We ran HSE06+D3(BJ) on Nb2ZnCl6 in C2/m and found that its formation energy per atom is -1.3 eV/atom.
When marcasite-type NiSe2 in Pnnm is calculated with OFR2, the formation energy per atom is -0.3 eV/atom. In experiments on NiSe2 (Pa-3), the formation enthalpy is -0.376 eV per atom (give or take 0.044, at 298 K).
When Hg5S3SeTe in R3m is calculated with optPBE-vdW (remark: doubtful: it includes the strain energy of another functional's geometry), the formation energy per atom is -0.1 eV/atom.
When NiAs-type NbS in P63/mmc is calculated with RPA@r2SCAN, the formation energy per atom is -1.2 eV/atom.
We ran DFT (r2SCAN) on V3ZnC2 in P63/mmc and found that its formation energy per atom is -0.5 eV/atom.
We ran DFT (PBEsol) on Ti₃N in R3̄c and found that its formation energy per atom is -1.1 eV/atom.
When Pb₂NiN₂ in Fmmm is calculated with DFT-LDA (remark: doubtful: it includes the strain energy of another functional's geometry), the formation energy per atom is 0.5 eV/atom.
When LaYO₂ in R3̄m is calculated with hybrid DFT (HSE06), the formation energy per atom is -3.0 eV/atom.